DFT results

Q: What does PET-OMat-S (machine-learned potential) give for BaSrMg2Si2 [P4mm]?
A: The volume is 27.3 A^3/atom.

Q: What does GGA-PBEsol give for intermetallic Lu2Zr2Ag [I4/mmm, tetragonal]?
A: The elastic tensor component C33 is 111.4 GPa, the elastic tensor component C44 is 50.65 GPa, the Hill-averaged Poisson ratio is 0.310, the speed of sound (longitudinal, polycrystalline) is 3.696 km/s, the S-wave velocity of the polycrystalline material is 1.939 km/s and the θD^el is 227.8 K.

Q: What does SevenNet-0 (machine-learned potential) give for the calcium indium germanide CaInGe [C2/m, monoclinic]?
A: The Hill-averaged shear modulus GH is 6.52 GPa, the Hill-averaged Young's modulus is 18.57 GPa, the Hill-averaged Poisson ratio is 0.424, the speed of sound (longitudinal, polycrystalline) is 3.150 km/s, the S-wave velocity of the polycrystalline material is 1.141 km/s and the θD^el is 131.7 K.

Q: What does PBEsol+D3(BJ) give for As4O5 [P21/m, monoclinic]?
A: The hole eff. mass (directional harmonic avg.) is 1.784 mₑ.

Q: What does HSE give for intermetallic TiRhCoZn [F-43m, cubic] (P = 20 GPa) (remark: without LO-TO splitting)?
A: The highest optical phonon frequency at Γ is 300 cm⁻¹.

Task: estimate the HSE06+BSE result for the cadmium gold fluoride CdAu2F8 [C2/m, monoclinic].
Answer: ground-state direct-exciton binding energy 3.417 eV

Task: estimate the GGA-PBEsol result for nickel germanide [P213, cubic] (remark: doubtful: the average over energy may be far from the value at the Fermi level itself, and can even change the other way).
Answer: density of states within about 0.2 eV of the Fermi energy 0.427 states/eV per atom

Task: estimate the r2SCAN+rVV10 result for the cesium gold manganese telluride CsAuMnTe2 [Cmme, orthorhombic] (remark: not the ground state).
Answer: computed VBM–CBM gap 1.18 eV

Task: estimate the HSE result for Al4CdP4Se [R3m, rhombohedral].
Answer: enthalpy of formation -0.71 eV/atom

Q: What does ωB97X give for lanthanum(III) selenide [C2/m, monoclinic]?
A: The computed min. direct gap is 6.986 eV.
Experimentally, La2Se3 (I-43d) has a band gap of 2.3 eV.

Task: estimate the HSE result for intermetallic ZnRh2In [Fm-3m, cubic] (fixed LiRh2In cell) (remark: without LO-TO splitting).
Answer: highest optical phonon frequency at Γ 214 cm⁻¹

Q: What does r2SCAN+D3(BJ) give for Al2Au2Se3Te [C2, monoclinic]?
A: The average electronic part of the relative permittivity is 8.186 and the directionally averaged long-wavelength refractive index is 2.861.

Q: What does HSE give for AgCa2O6I [R3, rhombohedral]?
A: The computed VBM–CBM gap is 2.89 eV.

Q: What does vdW-DF-cx give for MnRuBi4 [P2/m] (remark: not the ground state)?
A: The total magnetic moment per atom is 0.37 Bohr magnetons per atom.

Task: estimate the rMS-RPBEl result for the scandium cobalt iron germanide ScCoFeGe2 [I-4m2, tetragonal] ((001) biaxial strain, ε = -1.5%).
Answer: density of states within about 0.2 eV of the Fermi energy 0.549 states/eV per atom, strain-induced change in total energy 5.224 meV per atom and ⟨σ∥⟩ (tension positive) -3.501 GPa

Task: estimate the GGA-PBEsol result for the potassium scandium selenide KScSe2 [R3m, rhombohedral].
Answer: volume 25.4 A^3/atom

Q: What does TASK give for cesium tellurate [I4/mmm, tetragonal]?
A: The CBM effective mass is 0.77 mₑ.

Task: estimate the r²SCAN result for WRh5 [P-62m].
Answer: enthalpy of formation -0.18 eV/atom

Q: What does HSE give for LuRhH6 [R-3m]?
A: The computed min. direct gap is 2.909 eV.

Task: estimate the SCAN+rVV10 result for GeBiSe3 [P-31m, trigonal].
Answer: computed VBM–CBM gap 0.46 eV

Task: estimate the r²SCAN result for Ti2CSb [P63/mmc].
Answer: volume 14.9 A^3/atom

Task: estimate the vdW-DF3-opt2 result for the molybdenum bromide MoBr6 [R-3, rhombohedral] (P = 8 GPa).
Answer: volume 22.9 A^3/atom

Task: estimate the r²SCAN result for the strontium scandium oxide Sr3Sc2O6 [I4/mmm, tetragonal] ((001) biaxial strain, ε = +1.2%).
Answer: low-frequency dielectric constant 30.4

Q: What does WC give for Cs2RbGaF6 [C2/m] (remark: doubtful: it includes the strain energy of another functional's geometry)?
A: The mixing energy relative to Rb3GaF6 and Cs3GaF6 in the P-1 structure is -20.68 meV per atom.

Task: estimate the LDA result for intermetallic ScZr2Zn [I-4m2, tetragonal].
Answer: density of states within about 0.2 eV of the Fermi energy 1.055 states/eV per atom and avg. Fermi velocity vF 2.673 10⁵ m/s

Task: estimate the PET-MAD-S 1.6+D3(BJ) (machine-learned potential) result for Hg4MgSSeTe3 [Cm, monoclinic].
Answer: volume 30.9 A^3/atom

Task: estimate the HSE result for intermetallic AgPdSn [Amm2, orthorhombic] (fixed AgInSn cell).
Answer: density of states within about 0.2 eV of the Fermi energy 0.351 states/eV per atom and avg. Fermi velocity vF 8.372 10⁵ m/s

Task: estimate the r²SCAN result for intermetallic PdAlSn [F-43m, cubic].
Answer: volume 19.5 A^3/atom

Task: estimate the SevenNet-l3i5 (machine-learned potential) result for the gold copper silicide AuCuSi [F-43m, cubic].
Answer: lowest optical phonon frequency at Γ (imaginary shown as negative) 132.0 cm⁻¹

Q: What does WC give for Mg3SSe2 [P3m1]?
A: The enthalpy of formation is -1.34 eV/atom.

Q: What does GGA-PBEsol give for MnGaGe [P4/nmm] (-3.6% biaxial strain in the (100) plane)?
A: The total magnetic moment per atom is 0.52 Bohr magnetons per atom.
In the lab, unstrained MnGaGe (P4/nmm) shows a saturation moment per atom of 0.5533 μB (4.2 K, saturation magnetization).

Task: estimate the PBEsol+DMFT result for intermetallic Hf2RhAu3 [P4mm, tetragonal].
Answer: maximum PM-phase persistent d-shell moment 0.093 μ_B, largest instantaneous d-shell moment m_inst 1.189 μ_B and quasiparticle mass enhancement 1.049